Calculated properties

Formula, Space group, Case, Method, Remark, Result, experiment
MgCd7Be8O16, "I-4, No. 82", -, r2SCANh, -, formation enthalpy -2.11 eV atom⁻¹, -
BiInS2(100) slab, "P21/m, No. 11", -, DFT-r2SCAN, -, surface energy 0.27 J/m2, -
Mg4Nb2O9, "P-3c1, No. 165", -, DFT-HSE06, -, magnetic moment per atom 0.00 Bohr magnetons per atom, -
CdZnSi2P4, I-4, -, r2SCAN+rVV10, -, magnetic moment per atom 0.00 Bohr magnetons per atom, -
Ni2ZnSi2(11-20) slab, "P-3m1, No. 164", -, DFT-r2SCAN, "on (11−20), O next to Ni and Zn, H to Ni and Si", dissociative chemisorption energy of H2O with fragments on neighbouring sites at the r²SCAN level -0.40 eV, -
CsTaB2O6, "Pmn21, No. 31", -, DFT-r2SCAN, -, V/N 14.6 Å3/atom, volume = 14.41 Å³/atom (diffraction)
cubic scandium oxide, -, -, PBE0, -, theoretical energy band gap 6.47 eV, band gap = 6.0 eV (cubic)
chalcopyrite silver gallium selenide, -, -, DFT-HSE06, -, theoretical minimum direct energy gap 1.39 eV; theoretical band gap with SOC 1.33 eV; density ρ 5.54 g/cc; ΔE vs. competing phases -64 meV per atom, "band gap = 1.8 eV (powder, optical band gap), band gap = 1.8 eV, density = 5.84 g/cm³ (chalcopyrite, X-ray)"
Y5Te4Se(001) slab, "I4/m, No. 87", -, DFT-r2SCAN, -, r2SCAN-calculated energy of nondissociative adsorption of CH4 -0.15 eV, -
Sc7V8TcO32, "C2, No. 5", -, DFT-r2SCAN, -, theoretical energy band gap 0.35 eV, -
Mg2CdZnSe4, Pmn21, (100) surface, DFT-r2SCAN, -, surface energy 0.43 J/m2, -
Sc2GeTe4, C2/m, -, r2SCAN+rVV10, -, formation enthalpy -1.00 eV atom⁻¹, -
CoSnAs, Pmn21, -, r2SCAN+rVV10, -, theoretical energy band gap 0.00 eV, -
Li2In2SiS6, "Cc, No. 9", -, DFT-r2SCAN, -, magnetic moment per atom 0.00 Bohr magnetons per atom, -
BiTa2O6F, "Imma, No. 74", -, DFT-HSE06, -, theoretical minimum direct energy gap 3.82 eV; theoretical band gap with SOC 3.31 eV, -
CaCu4As3(113) slab, "P4/mmm, No. 123", -, DFT-r2SCAN, -, surface energy 0.60 J/m2, -
LaB3O6, C2/c, -, r2SCAN+rVV10, -, formation enthalpy -3.02 eV atom⁻¹, -
IrCu2(0001) slab, "P-3m1, No. 164", slab: large, "BEEF-vdW, on RPBE's structures", -, adsorption energy ΔE_H calculated with the BEEF-vdW functional -0.29 eV; BEEF-vdW-computed energy of adsorption for CO -1.74 eV; ΔE_H* − ΔE_CO* (BEEF-vdW) 1.45 eV, -
Li7Mo12S16(001) slab, "P1, No. 1", -, RPBE, -, Ead of O using RPBE 0.64 eV; Ead of C using RPBE 3.62 eV; difference in energy of adsorption (C minus O) at the GGA-RPBE level 2.982 eV, -
V6PdGa(100) slab, "Pm-3, No. 200", -, DFT-r2SCAN, -, surface energy 2.37 J/m2, -
Li2Mn5F12, "C2/m, No. 12", -, r2SCAN+U, -, formation enthalpy -2.97 eV atom⁻¹, -
Ti5O8, "P1, No. 1", -, DFT-r2SCAN, -, density ρ 4.48 g/cc; ΔE vs. competing phases 16 meV per atom; cohesive energy of the solid 6.74 eV atom⁻¹; density of states at the Fermi level 0.27 per eV per atom, -
TaNi3, Pmmn, "(021) surface, no spin", r2SCAN+rVV10, -, surface energy 3.03 J/m2, -
Ta5Nb5Mo2, C2/m, -, DFT-r2SCAN, 69% if the elements aren't told apart, percentage of total facet area from the dominant form in the equilibrium morphology 24 %, -
BiMg2N3, "C2/m, No. 12", non-spin-polarized, DFT-r2SCAN, -, density ρ 7.12 g/cc; cohesive energy of the solid 3.50 eV atom⁻¹, -
MgSc7Cr8Te8O48, P-1, -, r2SCAN+U, -, density ρ 5.26 g/cc; ΔE vs. competing phases 28 meV per atom; density of states at the Fermi level 0.20 per eV per atom, -
TiNb4In, "Cmmm, No. 65", -, DFT-PBEsol, -, area-averaged γ of the equilibrium crystal shape (ECS) 2.14 J/m2; percentage of total facet area from the dominant form in the equilibrium morphology 34 %; flatness of the equilibrium crystal habit 1.15; elongation of the equilibrium crystal shape 1.01; ECS sphericity 0.94; formation energy ΔEf for a 5 nm crystallite 0.227 eV atom⁻¹, -
Pd5AuIn3, P63/mcm, (0001) surface, DFT-r2SCAN, -, surface energy 1.16 J/m2, -
Sc2W3Si4(011) slab, "Pnma, No. 62", -, DFT-r2SCAN, -, WF 4.27 eV, -
Pb6GeO8, "F-43m, No. 216", -, DFT-r2SCAN, -, density ρ 7.58 g/cc; ΔE vs. competing phases 8 meV per atom; cohesive energy of the solid 4.28 eV atom⁻¹, -
Ba7Sb3O2, I4/mmm, -, DFT-r2SCAN, -, shear modulus 19 GPa; tensile modulus 50 GPa, -
PuIn7, "Fm-3m, No. 225", -, DFT-r2SCAN, -, density ρ 8.41 g/cc; cohesive energy of the solid 2.69 eV atom⁻¹; density of states at the Fermi level 0.55 per eV per atom, -